{"formula": "CsAgCdTeSe", "sg": "Pnma, orthorhombic", "xc": "HSE06+D3", "computed smallest direct gap [eV]": 1.06, "computed fundamental gap including spin–orbit effects [eV]": 0.94, "ρ [g/cm^3]": 6.43, "energy relative to competing phases [meV/atom]": 23}
{"formula": "Ca₃PdP₂", "sg": "Pnma, orthorhombic", "xc": "HSE06", "computed smallest direct gap [eV]": 0.76}
{"formula": "pyrochlore yttrium dititanate", "sg": "Fd-3m, cubic", "xc": "HSEsol", "computed smallest direct gap [eV]": 4.57, "ρ [g/cm^3]": 5.13, "energy relative to competing phases [meV/atom]": 5, "measured": "density 5.03 g/cm³ (pyrochlore, directly measured density)"}
{"formula": "NaHoSe₂", "sg": "R-3m, rhombohedral", "xc": "HSE06", "remark": "4f levels left out", "computed smallest direct gap [eV]": 3.70}
{"formula": "SrPtO₂", "sg": "Pmmm, orthorhombic", "xc": "HSE06", "computed smallest direct gap [eV]": 3.12}
{"formula": "CaBiTe4", "sg": "P-3m1", "xc": "HSE06", "computed smallest direct gap [eV]": 0.97}
{"formula": "Cu₂Hg₃Ga₂S₂Cl₆", "sg": "P-1, triclinic", "xc": "HSEsol", "computed smallest direct gap [eV]": 3.31, "computed fundamental gap including spin–orbit effects [eV]": 3.27, "ρ [g/cm^3]": 4.39, "energy relative to competing phases [meV/atom]": 56}
{"formula": "TlAgSc₂Te₄", "sg": "Cmcm, orthorhombic", "xc": "HSE06", "computed smallest direct gap [eV]": 0.99, "computed fundamental gap including spin–orbit effects [eV]": 0.76, "ρ [g/cm^3]": 6.43, "energy relative to competing phases [meV/atom]": 78}
{"formula": "Bi6TeO12", "sg": "P-1", "xc": "HSE06", "computed smallest direct gap [eV]": 3.68}
{"formula": "CaGa2N2", "sg": "Pnnm", "xc": "HSE06", "computed smallest direct gap [eV]": 2.61, "computed fundamental gap including spin–orbit effects [eV]": 1.46}
{"formula": "SrHg₃B₄O₁₀", "sg": "P1, triclinic", "xc": "HSE06", "computed smallest direct gap [eV]": 3.82, "computed fundamental gap including spin–orbit effects [eV]": 3.76}
{"formula": "YMnAsO₆", "sg": "P312, trigonal", "xc": "HSE06", "computed smallest direct gap [eV]": 4.47}
{"formula": "KBaBiUO7", "sg": "Imma", "xc": "HSE06", "computed smallest direct gap [eV]": 2.67, "ρ [g/cm^3]": 6.88, "energy relative to competing phases [meV/atom]": 19}
{"formula": "InZrSe₃", "sg": "P-3m1, trigonal", "xc": "HSE06", "computed smallest direct gap [eV]": 1.58}
{"formula": "InSe₂", "sg": "C2/m, monoclinic", "xc": "HSE06", "computed smallest direct gap [eV]": 1.19}
{"formula": "MgGaAlSiN4", "sg": "Pc", "xc": "HSE06", "computed smallest direct gap [eV]": 5.17, "computed fundamental gap including spin–orbit effects [eV]": 5.12}
{"formula": "Na₂NiHfO₄", "sg": "C2/c, monoclinic", "xc": "r²SCAN+U", "computed smallest direct gap [eV]": 4.12}
{"formula": "germanium phosphide", "sg": "P4₂/m, tetragonal", "xc": "r²SCAN", "computed smallest direct gap [eV]": 1.00, "measured": "GeP (C2/m): band gap 0.9 eV"}
{"formula": "PrBiHf₂O₇", "sg": "Cc, monoclinic", "xc": "HSE06", "remark": "4f levels left out", "computed smallest direct gap [eV]": 4.96}
{"formula": "CsRb₅BaSi₈O₂₀", "sg": "P1, triclinic", "xc": "HSE06", "computed smallest direct gap [eV]": 5.97, "computed fundamental gap including spin–orbit effects [eV]": 5.92}
{"formula": "MgZnBe2S4", "sg": "I-4", "xc": "HSE06", "computed smallest direct gap [eV]": 4.13}
{"formula": "Sr3Mg6Si5", "sg": "P63/m", "xc": "HSE06", "computed smallest direct gap [eV]": 0.74}
{"formula": "α-As2Te3", "sg": "C2/m", "xc": "HSE06", "computed smallest direct gap [eV]": 0.88, "measured": "band gap 1.0 eV (298 K)"}
{"formula": "double perovskite Ba₂YSbO₆", "xc": "r²SCAN", "computed smallest direct gap [eV]": 4.76}
{"formula": "BaSiC", "sg": "P2", "xc": "HSE06", "computed smallest direct gap [eV]": 1.15}
{"formula": "InAsSe", "sg": "Pnma, orthorhombic", "xc": "r²SCAN+rVV10", "computed smallest direct gap [eV]": 0.93}
{"formula": "Hf₂Ti₂V₂O₁₃", "sg": "Cmm2, orthorhombic", "xc": "HSE06", "computed smallest direct gap [eV]": 3.22}
{"formula": "PbZrMoO₆", "sg": "R3m, rhombohedral", "xc": "HSE06", "computed smallest direct gap [eV]": 3.23}
{"formula": "KSi₃As₃", "sg": "Cmc2₁, orthorhombic", "xc": "HSE06", "computed smallest direct gap [eV]": 1.68}
{"formula": "SiO2", "sg": "C2/c", "xc": "PBE0", "computed smallest direct gap [eV]": 8.51, "ρ [g/cm^3]": 2.93, "energy relative to competing phases [meV/atom]": 53, "measured": "SiO2 (P42/mnm): optical gap 8.75 eV (single crystal, 290 K, optical absorption threshold); SiO2 (hexagonal): density 2650 kg/m³ (298 K)"}
{"formula": "MgTa₂Se₄", "sg": "Pnnm, orthorhombic", "xc": "HSE06", "computed smallest direct gap [eV]": 1.14}
{"formula": "CuIrO₂", "sg": "R-3m, rhombohedral", "xc": "HSE06", "computed smallest direct gap [eV]": 2.91, "ρ [g/cm^3]": 9.82, "energy relative to competing phases [meV/atom]": 75}